In experiments on GaP (P63mc), the band gap is 2.19 eV (nanostructure, film, 10 K, photoluminescence excitation).
Task: estimate the DD-RSH-CAM result for wurtzite gallium phosphide.
Answer: calculated bandgap energy 2.19 eV

Task: estimate the GGA-PBEsol result for SrLaPt2P2 (No. 164) (under biaxial strain of -1% in the (0001) plane).
Answer: calculated bandgap energy 0.00 eV

Q: What does HSE06+D3(BJ) give for ordered Zr0.75Ti0.25Se0.5Te1.5 (No. 10)?
A: The calculated bandgap energy is 0.00 eV.

Q: What does r2SCAN+D3(BJ) give for C5H10N2Se2 (C2/c)?
A: The calculated bandgap energy is 2.74 eV.

Task: estimate the GGA-PBEsol result for CoPd4In (No. 65) (in the AuPd4In lattice).
Answer: calculated bandgap energy 0.00 eV

Q: What does GGA-PBEsol give for Y4SiPTeSe (Imma) (C2/m order with 100% unlike pairs)?
A: The calculated bandgap energy is 0.00 eV.

Experimentally, unstrained PuRh3 (AuCu3 type, Pm-3m) has a band gap of 0 eV (metallic, no gap).
Task: estimate the GGA-PBEsol result for PuRh3 (Pm-3m) (+3.6% biaxial strain in the (111) plane, other dimensions held).
Answer: calculated bandgap energy 0.00 eV

Task: estimate the GGA-PBEsol result for VZnBi (No. 139).
Answer: calculated bandgap energy 0.00 eV

In experiments on unstrained Hf2Ge (I4/mcm), the band gap is 0 eV (metallic, no gap).
Task: estimate the HSE result for Hf2Ge (No. 140) (+1% strain applied along the [001] axis).
Answer: calculated bandgap energy 0.00 eV

Q: What does HSE give for ordered GaAsSe1.5Te1.5 (No. 10)?
A: The calculated bandgap energy is 0.00 eV.

Task: estimate the HSE result for In2Al4N3P3 (No. 156) (in the In2Al4N3As3 lattice).
Answer: calculated bandgap energy 0.00 eV

Task: estimate the HSE result for sodium hexafluoroiridate(IV) (No. 162) (under biaxial strain of +0.5% in the (0001) plane).
Answer: calculated bandgap energy 2.07 eV

Q: What does HSE give for NaBaAgHfS4 (No. 82)?
A: The calculated bandgap energy is 2.97 eV.

Q: What does B3PW91 give for Ag3InAl2Se6 (No. 82) (pressurized to 6 GPa)?
A: The calculated bandgap energy is 2.25 eV.

Task: estimate the HSE result for GaBSi4P2 (No. 82).
Answer: calculated bandgap energy 0.88 eV

Task: estimate the evGW0@PBEsol result for MgZrSi2O7 (No. 5).
Answer: calculated bandgap energy 7.47 eV

Q: What does GGA-PBEsol give for ordered Cd2PdGa0.5Al0.5 (No. 187) (under biaxial strain of -2.4% in the (0001) plane)?
A: The calculated bandgap energy is 0.00 eV.

Q: What does HSE06+D3 give for InSb3S2Te4 (No. 6)?
A: The calculated bandgap energy is 0.67 eV.

Task: estimate the r2SCAN+rVV10 result for Sb2B2N3P (No. 160).
Answer: calculated bandgap energy 0.00 eV

Task: estimate the HSE result for AgCu7 (No. 225).
Answer: calculated bandgap energy 0.00 eV

Q: What does DD-r2SCANH give for SnCl3Br (No. 31)?
A: The calculated bandgap energy is 6.56 eV.

Task: estimate the DD-RSH-CAM result for C5H5BO4 (P21/c).
Answer: calculated bandgap energy 5.34 eV

Experimentally, Hf3Ge2 (P4/mbm) at ambient pressure has a band gap of 0 eV (metallic, no gap).
Q: What does HSE give for Hf3Ge2 (P4/mbm) (at 2.5 GPa)?
A: The calculated bandgap energy is 0.00 eV.

In experiments on unstrained SiSe2 (phase not stated), the band gap is 2.4 eV.
Q: What does LDA give for orthorhombic silicon diselenide (No. 72) (under biaxial strain of -3% in the (001) plane) (remark: doubtful: it relaxed to a cell whose proportions differ from the given one's by over 8%)?
A: The calculated bandgap energy is 1.19 eV.

Task: estimate the r²SCAN result for BaSc2SnO6 (No. 123) (in the BaAl2SnO6 lattice).
Answer: calculated bandgap energy 0.00 eV

Q: What does GGA-PBEsol give for IrPtNi4Al6 (No. 107)?
A: The calculated bandgap energy is 0.00 eV.

Task: estimate the HISS result for La3Al15Zr5O37 (No. 9) (remark: doubtful: the cells may differ in a second way, such as a distortion that only some of them made, so their differences needn't come from the stated change).
Answer: calculated bandgap energy 6.29 eV

Q: What does HSE give for Ni3PtAu2Cu9 (No. 8)?
A: The calculated bandgap energy is 0.00 eV.

Q: What does vdW-DF3-opt2 give for Sc4ZrO (C2/c)?
A: The calculated bandgap energy is 0.00 eV.

Q: What does HSE give for Tl3BiTe4 (No. 139)?
A: The calculated bandgap energy is 0.00 eV.

Q: What does LDA give for Zr4IrRh3As4 (No. 215)?
A: The calculated bandgap energy is 1.22 eV.

Task: estimate the LDA (VWN) result for Cu5Co3PtNi (No. 99).
Answer: calculated bandgap energy 0.00 eV